Calculated properties

compound	space group	system	theory	remark	result	measured
K-Sr compound K3Sr	Pm-3m	-	DFT (r2SCAN)	-	formation energy from the elements 0.12 eV atom⁻¹	-
Y4PTe3	Pm-3m	-	PET-MAD-S 1.6 (machine-learned potential)	-	lowest optical phonon frequency at Γ (imaginary shown as negative) -44.83 cm⁻¹	-
calcium aluminum hafnium oxide CaAl2HfO6	R32	-	DFT (PBEsol)	doubtful: it includes the strain energy of another functional's geometry	formation energy from the elements -3.11 eV atom⁻¹	-
AgAlO2	P63/mmc	-	SevenNet-l3i5 (machine-learned potential)	-	volume per atom 11.4 A^3/atom	volume = 11.09 Å³/atom (diffraction)
zirconium niobium molybdenum carbide Zr2NbMo2C5	I4/mmm	-	PET-MAD-S 1.6 (machine-learned potential)	-	volume per atom 11.5 A^3/atom	-
copper indium gallium oxide Cu2InGaO4	C2/m	-	DFT (PBEsol)	-	volume per atom 12.3 A^3/atom	-
MoSeTe	P-3m1	-	DFT (LDA)	-	lowest optical phonon frequency at Γ (imaginary shown as negative) 28.47 cm⁻¹	-
SrNdZnTaO6	F-43m	-	DFT (PBE)	not the ground state	theoretical density 7.328 g/cm³; average nearest-neighbor distance 2.156 Å; lattice parameter along the a axis 8.044 Å; average of the 12 shortest interatomic distances from the Nd site 2.844 Å	-
K2CdF2Cl2	I4/mmm	-	vdW-DF2	-	average electron effective mass 0.50 m0	-
awaruite (Ni3Fe)	-	(110) biaxial strain, ε_∥ = +2.4%, ε_⊥ = 0	EAM (force field)	-	energy relative to the unstrained structure 22.40 meV/atom; average in-plane stress (tensile positive) 12.60 GPa	-
gallium aluminum telluride GaAlTe3	C2/m	-	SevenNet-0 (machine-learned potential)	-	volume per atom 30.0 A^3/atom	-
alpha-MnTe	P63/mmc	-	revTPSS	not the ground state	density of states N(E) averaged over approximately E_F ± 0.2 eV 0.556 states/eV per atom; average v_F 4.525 10⁵ m/s; spin polarisation near the Fermi level 12.82 %; maximum atom-resolved spin moment 3.885 μ_B	ordered moment = 5 μB (NiAs type, for Mn)